ordered Zn₃P₁.₅As₀.₅ (R-3m, #166) was studied in PET-MAD-S 1.6 (machine-learned potential), where its average volume per atom equals 18 Å³ per atom. Experimentally, AuZn (Pm-3m) has a volume of 15.48 Å³/atom (diffraction). Within DFT-LDA, B2 AuZn (Pm-3m, #221) is found to have an average volume per atom of 15 Å³ per atom. Within DFT (PBEsol), Cd2HfTiO6 (R3) (-1% biaxial strain in the (0001) plane) is found to have an average volume per atom of 12 Å³ per atom. LiFe₂Tl (P6₃/mmc, #194) was studied in SevenNet-l3i5 (machine-learned potential), where its average volume per atom equals 15 Å³ per atom.